HSE06@PBE gives the (10-10) surface of Mg3SSe2 in P-3m1 (13.1 Å film) a theoretical band gap of 1.76 eV.

In experiments on bulk PtTe (R-3m), the band gap is 0 eV (a metal, no gap). PW91 gives the (10-11) surface of PtTe in R-3m (6.8 Å film) a theoretical band gap of 0.00 eV.

GGA-PBE predicts that a (11-20)-oriented surface of PbCdTe2 in R-3m, #166 (slab thickness = 9.0 Å) has a theoretical band gap of 0.75 eV.

Measurements on bulk Sb2S3 (orthorhombic) find a band gap of 1.7 eV (0 K, approximate). HSE06@PBE gives a sheet of Sb2S3 in R-3m (2 layers) a theoretical band gap of 0.86 eV.

GGA-PBE gives a (11-20)-oriented surface of BaCuP in P63/mmc, #194 (slab thickness = 8.5 Å) a theoretical band gap of 0.53 eV.

HSE06@PBE predicts that the (11-20) surface of InAlO3 in R3m (6.5 Å film) has a theoretical band gap of 3.30 eV.

GGA-PBEsol gives the (100) surface of Li2CaGeO4 in I-42m (12.8 Å film) a theoretical band gap of 3.55 eV.

When bulk TaGe2 (C40, P6222) is measured, the band gap is 0 eV (a metal, no gap). r2SCAN+rVV10 gives the (0001) surface of TaGe2 in P6222 (9.0 Å film) a theoretical band gap of 0.00 eV.